Simulation summary

Ag3Ba4Ge20 [Pm-3n, #223] by DFT-HSE06 (remark: perhaps far from converged in the k-mesh) => Debye temperature (ΘD) 238 K; vs observed: Debye temperature = 231 K (type-I clathrate, diffraction, powder XRD ADPs)
monoclinic NaSbS2 by vdW-DF2 => volume per atom 26 Å³/atom; vs observed: NaSbS2 (P-1): volume = 23.95 Å³/atom (diffraction)
B6O [R-3m, #166] by B3LYP => calculated bandgap energy 3.5 eV
In2BaO4 [P21/c, #14], on the r2SCAN structure by PBE0 => calculated bandgap energy 3.4 eV; vs observed: band gap = 2.8 eV (monoclinic, powder, diffuse reflectance)
Be3Mn4Si3O12S [P-43n] by DFT (LDA) => a-axis lattice constant 8.116 Å; vs observed: a = 8.25 Å (helvine)
Tl2TeBr6 [P4/mnc] by HSE06+D3 (remark: D3 may have made this false) => E_f -0.7 eV per atom
CuCsS6 [P-1, #2] by r2SCAN+rVV10 => volume per atom 25 Å³/atom; vs observed: volume = 25.24 Å³/atom (diffraction)
PbTlI3 [Cmcm, #63] by MS2 => calculated bandgap energy 2.3 eV; vs observed: band gap = 2.3 eV
Hg3AsS4Br [P63mc, #186] by r2SCAN+D3 => volume per atom 25 Å³/atom
FeCaSi2O6 [C2/c, #15] by DFT (LDA) => E_f -2.8 eV per atom; vs observed: formation enthalpy = -2845.4 kJ/mol (hedenbergite, 298 K)
KH3Se2O6 [Pbcn, #60] by DFT-PBE => volume per atom 15 Å³/atom
titanite-type CaSi2O5 by HSE06+D3 => compression modulus 187 GPa; vs observed: bulk modulus = 178.2 GPa (single crystal, single-crystal X-ray diffraction to 5.9 GPa)
magnetite (Fe3O4) [Fd-3m] by BLYP => compression modulus 159 GPa; vs observed: bulk modulus = 186 GPa (magnetite, single crystal, isothermal, K' = 4, single-crystal XRD)
CrSb2 [Pnnm, #58] by r2SCAN+rVV10 => cohesive energy per atom 3.20 eV per atom
wurtzite-stannite MgCu2SiS4 by r2SCANh => volume per atom 19 Å³/atom; vs observed: volume = 18.83 Å³/atom (293 K, diffraction)
ScSmO3 [Pnma, #62] by DFT-PBE (remark: of the electrons alone, at long wavelengths) => refractive index 2.20, linear birefringence 0.0631; vs observed: ScSmO3 (Pnma): refractive index = 2.07 (film, ellipsometry at 400 nm)